formula & space group & case & theory & mean atomic volume [Å^3/atom] & measured \\
\hline
tetragonal Ba5Zn3 & I4/mcm, tetragonal & - & GGA-PBEsol & 38.0 & - \\
LiGe10MoTe8Se4 & Cm & - & r2SCAN+rVV10 & 25.2 & - \\
Rb2NaPO4 & P213 & - & r²SCAN & 16.8 & - \\
monoclinic Li17Zr9N17 & Cm, monoclinic & - & r²SCAN & 10.6 & - \\
trigonal TaNbTe2S2 & P-3m1, trigonal & - & optB86b-vdW & 22.6 & - \\
Ba2PbHfO6 & Fm-3m & - & r²SCAN & 15.1 & - \\
Pt2CoGa & I4/mmm & - & OFR2 & 13.7 & - \\
orthorhombic Ba4Pd2SnO8 & Immm, orthorhombic & - & HSE06 & 16.0 & - \\
triclinic Cs4Fe5Ge4Si3O24 & P-1, triclinic & - & r2SCAN+U & 17.3 & - \\
HgWO4 & Pca21 & - & r2SCAN+rVV10 & 13.6 & HgWO4 (C2/c): volume 13.47 Å³/atom (295 K, diffraction) \\
tetragonal Ra24Si8O39(O2) & I4/m, tetragonal & no spin & r²SCAN & 18.0 & - \\
tetragonal NiAg4O & I4/mmm, tetragonal & - & r²SCAN & 14.9 & - \\